First-principles data

DFT-PBE run on high cristobalite (SiO₂) finished: calculated smallest direct gap = 5.451 eV; vs lab value: SiO2 (P42/mnm): optical gap 8.75 eV (single crystal, 290 K, optical absorption threshold)